- monoclinic ZrSe2 in P2_1/c, N replacing Se (4-fold site), substituted fraction x = 1/16: GGA-PBEsol substitution energy 1.27 eV
- PdNiSi2 in P21/m, (110) surface, 8.6 Å film: GGA-PBE work function 4.57 eV
- monoclinic Hf3TiSe8 in C2/m: PET-MAD-S 1.6+D3(BJ) (machine-learned potential) shear modulus (Hill average) 23.93 GPa, Young's modulus (Hill average) 58.64 GPa
- monoclinic KCu3S2 in C2/m, (100) surface, 19.8 Å thick film: LAK (remark: doubtful: it includes the strain energy of another functional's geometry) surface energy 0.45 J/m²
- cubic HfSiO4 in F-43m: MACE-MPA-0 (machine-learned potential) volume 23.4 Å³ per atom; vs experimental value: HfSiO4 (I41/amd): volume 10.73 Å³/atom (diffraction)
- trigonal B2AlAsSb2 in P3m1, Ge replacing As, substituted fraction x = 1/4: GGA-PBEsol substitution energy 1.05 eV
- trigonal WMoSeTe3 in P3m1, As replacing Te (site 2 of 3), substituted fraction x = 1/12: GGA-PBE (remark: doubtful) net spin moment of the cell 0.331 μB, largest spin moment on one atom 0.083 μB
- trigonal Sn3SiGe3C in P3m1: SCAN (remark: doubtful: it includes the strain energy of another functional's geometry) formation energy 0.56 eV per atom
- GaAl5N6 in Cm, neutral H interstitial, 36-atom cell, from the pure elements: GGA-PBEsol (remark: doubtful: it includes the strain energy of another functional's geometry) formation energy 3.02 eV
- orthorhombic PtPdSi2 in Pmn2_1: MACE-MPA-0 (machine-learned potential) bulk modulus 165 GPa
- trigonal MgCd2Zn3Se6 in P31m: LDA hole mass (harmonic mean over directions) 0.261 m_e, shear modulus (Hill average) 21.07 GPa, Young's modulus (Hill average) 56.70 GPa, highest zone-centre vibration of the computed cell 304.5 cm⁻¹, energy of mixing from MgZnSe2 and CdZnSe2 in the P3m1 structure -0.797 meV/atom
- trigonal TaNbN in P31m, C replacing N (site 2 of 2), substituted fraction x = 1/9: GGA-PBE density of states within about 0.4 eV of the Fermi level 0.379 states/eV per atom